DFT results

With PBE, we obtain for orthorhombic CoPdB (Fdd2) a lattice parameter a of 8.501 angstrom, a b lattice parameter of 9.669 angstrom and a unit cell dimension c of 6.314 angstrom.

With PBE, we obtain for trigonal SnSi5C4Ge2 (P3m1) (-1% uniaxial strain along [1-100]) a lattice parameter a of 3.374 angstrom, a unit cell dimension c of 17.54 angstrom, a volumetric mass density of 4.325 g cm⁻³, an average nearest-neighbor distance ⟨d_NN⟩ of 1.988 angstrom, a distance from tin to the closest atom in its first coordination shell of 2.124 angstrom and a longest center-to-vertex distance in the Sn coordination polyhedron of 2.126 angstrom.

Calculations on rhombohedral RuCo2NiSi8 (R3m) (at 5 GPa) with r2SCAN yield a lattice parameter a of 3.744 angstrom, a unit cell dimension c of 38.06 angstrom, a volumetric mass density of 5.416 g cm⁻³, an average nearest-neighbor distance ⟨d_NN⟩ of 2.276 angstrom, a distance from ruthenium to the closest atom in its first coordination shell of 2.370 angstrom and a longest center-to-vertex distance in the Ru coordination polyhedron of 2.534 angstrom.

Calculations on rhombohedral AgAu2Sb (R-3m) (at 4.5 GPa) with r2SCAN yield a lattice parameter a of 4.735 angstrom, a unit cell dimension c of 23.59 angstrom, a volumetric mass density of 13.57 g cm⁻³, an average nearest-neighbor distance ⟨d_NN⟩ of 2.844 angstrom and a mean first-shell distance at the Au site of 3.019 angstrom.

With PBE, we obtain for cubic Cr2CoGa (Fm-3m) a lattice parameter a of 5.910 angstrom, a volumetric mass density of 7.487 g cm⁻³, an average nearest-neighbor distance ⟨d_NN⟩ of 2.559 angstrom, a distance from cobalt to the closest atom in its first coordination shell of 2.559 angstrom and a longest center-to-vertex distance in the Co coordination polyhedron of 2.559 angstrom.

With PBE, we obtain for monoclinic TaNbV2O10 (Pm) (-0.5% biaxial strain in the (100) plane) a lattice parameter a of 5.511 angstrom, a b lattice parameter of 3.435 angstrom, a unit cell dimension c of 11.81 angstrom, a volumetric mass density of 3.979 g cm⁻³, an average nearest-neighbor distance ⟨d_NN⟩ of 1.787 angstrom and a distance from vanadium to the closest atom in its first coordination shell of 1.640 angstrom.

With PBE, we obtain for AlGa3O6 (R3) (+1% biaxial strain in the (0001) plane) a lattice parameter a of 5.045 angstrom, a unit cell dimension c of 13.41 angstrom, a volumetric mass density of 5.598 g cm⁻³, an average nearest-neighbor distance ⟨d_NN⟩ of 1.937 angstrom, a distance from aluminum to the closest atom in its first coordination shell of 1.909 angstrom and a longest center-to-vertex distance in the Al coordination polyhedron of 1.994 angstrom.

With PBE, we obtain for alpha-MnSO4 a lattice parameter a of 5.325 angstrom, a b lattice parameter of 8.177 angstrom, a unit cell dimension c of 6.924 angstrom, a volumetric mass density of 3.327 g cm⁻³, an average nearest-neighbor distance ⟨d_NN⟩ of 1.590 angstrom and a distance from sulfur to the closest atom in its first coordination shell of 1.473 angstrom. Experiment gives it a = 5.267, b = 8.046, c = 6.848 Å (diffraction, on the paper's own axes) and a density of 3.46 g/cm³ (α, X-ray density, from lattice constants).

With PBEsol, we obtain for zincblende GaSb (F-43m) a lattice parameter a of 6.108 angstrom, a volumetric mass density of 5.581 g cm⁻³, an average nearest-neighbor distance ⟨d_NN⟩ of 2.645 angstrom, a distance from gallium to the closest atom in its first coordination shell of 2.645 angstrom and a longest center-to-vertex distance in the Ga coordination polyhedron of 2.645 angstrom. Experimentally, GaSb (F-43m) has a = 6.095 Å (sphalerite, 298 K) and a density of 5610 kg/m³ (zincblende, 298 K).

Calculations on rhombohedral MgB2TiO6 (R-3) with PBE yield a lattice parameter a of 4.691 angstrom, a unit cell dimension c of 14.77 angstrom, a volumetric mass density of 3.359 g cm⁻³, an average nearest-neighbor distance ⟨d_NN⟩ of 1.523 angstrom, a distance from oxygen to the closest atom in its first coordination shell of 1.387 angstrom and a longest center-to-vertex distance in the O coordination polyhedron of 1.387 angstrom.

With PBEsol, we obtain for tetragonal BaHg2As2 (I4/mmm) a lattice parameter a of 4.541 angstrom, a unit cell dimension c of 12.34 angstrom, a volumetric mass density of 8.983 g cm⁻³ and an average nearest-neighbor distance ⟨d_NN⟩ of 2.901 angstrom.

With PBE, we obtain for trigonal Mg4GeSiO8 (P3m1) (+3% biaxial strain in the (0001) plane) a lattice parameter a of 6.218 angstrom, a unit cell dimension c of 4.855 angstrom, a volumetric mass density of 3.329 g cm⁻³, an average nearest-neighbor distance ⟨d_NN⟩ of 1.837 angstrom, a distance from magnesium to the closest atom in its first coordination shell of 2.079 angstrom and a longest center-to-vertex distance in the Mg coordination polyhedron of 2.370 angstrom.

With PBEsol, we obtain for In3As2Sb (Cm) a lattice parameter a of 22.92 angstrom, a b lattice parameter of 4.416 angstrom, a unit cell dimension c of 7.624 angstrom, a volumetric mass density of 5.620 g cm⁻³ and an average nearest-neighbor distance ⟨d_NN⟩ of 2.665 angstrom.

With PBE, we obtain for tetragonal Sc2Ru3Ni3C2 (P-4m2) (-1% biaxial strain in the (001) plane) a lattice parameter a of 3.933 angstrom, a unit cell dimension c of 8.053 angstrom, a volumetric mass density of 7.910 g cm⁻³, an average nearest-neighbor distance ⟨d_NN⟩ of 2.130 angstrom, a distance from ruthenium to the closest atom in its first coordination shell of 1.968 angstrom and a longest center-to-vertex distance in the Ru coordination polyhedron of 2.106 angstrom.

Calculations on Co3MnSiO7 (P63) with PBE+U yield a lattice parameter a of 7.825 angstrom and a unit cell dimension c of 4.847 angstrom.

With LDA, we obtain for rhombohedral Ta2WN3 (R32) a lattice parameter a of 4.996 angstrom, a unit cell dimension c of 8.520 angstrom, a volumetric mass density of 15.90 g cm⁻³ and an average nearest-neighbor distance ⟨d_NN⟩ of 2.188 angstrom.

Calculations on spinel Na2MoO4 (+1.5% biaxial strain in the (111) plane) with PBE yield a lattice parameter a of 9.275 angstrom, a volumetric mass density of 3.430 g cm⁻³, an average nearest-neighbor distance ⟨d_NN⟩ of 1.972 angstrom, a distance from sodium to the closest atom in its first coordination shell of 2.420 angstrom, a longest center-to-vertex distance in the Na coordination polyhedron of 2.463 angstrom and an ε_⊥ (normal to the (111) plane) of -1.126 %. Measurements on unstrained Na2MoO4 (cubic, H1_1 type, Fd-3m) find a density of 3.6 g/cm³. Measurements on unstrained Na2MoO4 (spinel, Fd-3m) find a = 9.108 Å (298 K).

With PBEsol, we obtain for tetragonal BaSrBi (I4/mmm) (-1% biaxial strain in the (001) plane) a lattice parameter a of 5.015 angstrom, a unit cell dimension c of 18.64 angstrom, a volumetric mass density of 6.147 g cm⁻³, an average nearest-neighbor distance ⟨d_NN⟩ of 3.422 angstrom, a distance from bismuth to the closest atom in its first coordination shell of 3.359 angstrom and a longest center-to-vertex distance in the Bi coordination polyhedron of 3.632 angstrom.

With PBE, we obtain for a 2D sheet of SbVTe4 a lattice parameter a of 3.763 angstrom, a b lattice parameter of 7.327 angstrom, an average nearest-neighbor distance ⟨d_NN⟩ of 2.768 angstrom, a thickness d from the bottommost to the topmost atom of 3.435 angstrom, a distance from tellurium to the closest atom in its first coordination shell of 2.708 angstrom and a longest center-to-vertex distance in the Te coordination polyhedron of 2.992 angstrom.

Calculations on pyrophanite (MnTiO3) (-4.5% biaxial strain in the (0001) plane) with PBEsol yield a lattice parameter a of 4.850 angstrom, a unit cell dimension c of 14.69 angstrom, a volumetric mass density of 5.023 g cm⁻³, an average nearest-neighbor distance ⟨d_NN⟩ of 1.894 angstrom, a distance from titanium to the closest atom in its first coordination shell of 1.864 angstrom and a longest center-to-vertex distance in the Ti coordination polyhedron of 2.060 angstrom. When unstrained MnTiO3 (R-3) is measured, the density is 4.55 g/cm³. When unstrained MnTiO3 (pyrophanite, ilmenite type, R-3) is measured, a = 5.155, c = 14.18 Å (298 K, X-ray diffraction).

Calculations on cubic In4P3N (P-43m) with PBE yield a lattice parameter a of 5.730 angstrom, a volumetric mass density of 4.998 g cm⁻³, an average nearest-neighbor distance ⟨d_NN⟩ of 2.380 angstrom, a distance from indium to the closest atom in its first coordination shell of 2.274 angstrom and a longest center-to-vertex distance in the In coordination polyhedron of 2.558 angstrom.

Calculations on hexagonal WMoTe4 (P-6m2) (at 4 GPa) with rev-vdW-DF2 yield a lattice parameter a of 3.487 angstrom, a unit cell dimension c of 13.51 angstrom, a volumetric mass density of 9.224 g cm⁻³, an average nearest-neighbor distance ⟨d_NN⟩ of 2.721 angstrom, a distance from tungsten to the closest atom in its first coordination shell of 2.725 angstrom and a longest center-to-vertex distance in the W coordination polyhedron of 2.725 angstrom.

Calculations on trigonal VAsBr (P3m1) with PBE+D3(BJ) yield a lattice parameter a of 3.333 angstrom, a unit cell dimension c of 6.043 angstrom, a volumetric mass density of 5.877 g cm⁻³, an average nearest-neighbor distance ⟨d_NN⟩ of 2.501 angstrom, a distance from arsenic to the closest atom in its first coordination shell of 2.477 angstrom and a longest center-to-vertex distance in the As coordination polyhedron of 2.477 angstrom.

With PBEsol, we obtain for tetragonal In2Ga2Al3P7 (I-4m2) (-1% uniaxial strain along [001]) a lattice parameter a of 3.954 angstrom, a unit cell dimension c of 38.65 angstrom, a volumetric mass density of 3.665 g cm⁻³, an average nearest-neighbor distance ⟨d_NN⟩ of 2.391 angstrom, a distance from phosphorus to the closest atom in its first coordination shell of 2.367 angstrom and a longest center-to-vertex distance in the P coordination polyhedron of 2.513 angstrom.

Calculations on a 2D sheet of In3Se2S with PBE yield a lattice parameter a of 4.030 angstrom, a b lattice parameter of 20.91 angstrom, an average nearest-neighbor distance ⟨d_NN⟩ of 2.617 angstrom and a thickness d from the bottommost to the topmost atom of 5.476 angstrom.

Calculations on monoclinic NiZnGa4 (C2/m) (-2.25% biaxial strain in the (001) plane) with PBEsol yield a lattice parameter a of 6.928 angstrom, a b lattice parameter of 3.980 angstrom, a unit cell dimension c of 7.300 angstrom, a volumetric mass density of 7.026 g cm⁻³, an average nearest-neighbor distance ⟨d_NN⟩ of 2.427 angstrom and a distance from zinc to the closest atom in its first coordination shell of 2.535 angstrom.

Calculations on orthorhombic VMoCo2Si2 (Pmn21) with PBEsol yield a lattice parameter a of 3.528 angstrom, a b lattice parameter of 5.975 angstrom, a unit cell dimension c of 6.821 angstrom, a volumetric mass density of 7.412 g cm⁻³, an average nearest-neighbor distance ⟨d_NN⟩ of 2.321 angstrom and a distance from vanadium to the closest atom in its first coordination shell of 2.519 angstrom.

Calculations on rhombohedral CsPbCl3 (R3m) (-1% biaxial strain in the (0001) plane) with PBEsol yield a lattice parameter a of 7.858 angstrom, a unit cell dimension c of 9.933 angstrom, a volumetric mass density of 4.187 g cm⁻³, an average nearest-neighbor distance ⟨d_NN⟩ of 2.980 angstrom, a distance from cesium to the closest atom in its first coordination shell of 3.682 angstrom and a longest center-to-vertex distance in the Cs coordination polyhedron of 4.352 angstrom. Experimentally, unstrained CsPbCl3 (cubic perovskite, Pm-3m) has a density of 4.168 g/cm³ (323 K, X-ray).

With r2SCAN, we obtain for orthorhombic YScAlN3 (Imm2) (+2.4% biaxial strain in the (001) plane) a lattice parameter a of 3.227 angstrom, a b lattice parameter of 4.771 angstrom, a unit cell dimension c of 9.405 angstrom, a volumetric mass density of 4.652 g cm⁻³, an average nearest-neighbor distance ⟨d_NN⟩ of 2.181 angstrom and a distance from scandium to the closest atom in its first coordination shell of 2.177 angstrom.

With PBE, we obtain for tetragonal InBP2 (P-4m2) (+1% biaxial strain in the (001) plane) a lattice parameter a of 3.630 angstrom, a unit cell dimension c of 5.553 angstrom, a volumetric mass density of 4.256 g cm⁻³, an average nearest-neighbor distance ⟨d_NN⟩ of 2.199 angstrom, a distance from indium to the closest atom in its first coordination shell of 2.505 angstrom and a longest center-to-vertex distance in the In coordination polyhedron of 2.505 angstrom.

With PBEsol, we obtain for alpha-ZnSO4 (-0.8% uniaxial strain along [010]) (remark: doubtful: the cell may not be fully relaxed) a lattice parameter a of 8.636 angstrom, a unit cell dimension c of 4.781 angstrom, a volumetric mass density of 3.921 g cm⁻³ and an average transverse strain of 0.216 %. As measured, ZnSO4 (Pnma) has a = 8.604, b = 6.746, c = 4.774 Å (crystal structure refinement, on the paper's own axes). As measured, unstrained ZnSO4 (zinkosite, Pnma) has a density of 3.883 g/cm³ (298 K).

With PBEsol, we obtain for tetragonal W2Mo (I4/mmm) a lattice parameter a of 3.145 angstrom, a unit cell dimension c of 9.439 angstrom, a volumetric mass density of 16.49 g cm⁻³ and an average nearest-neighbor distance ⟨d_NN⟩ of 2.724 angstrom.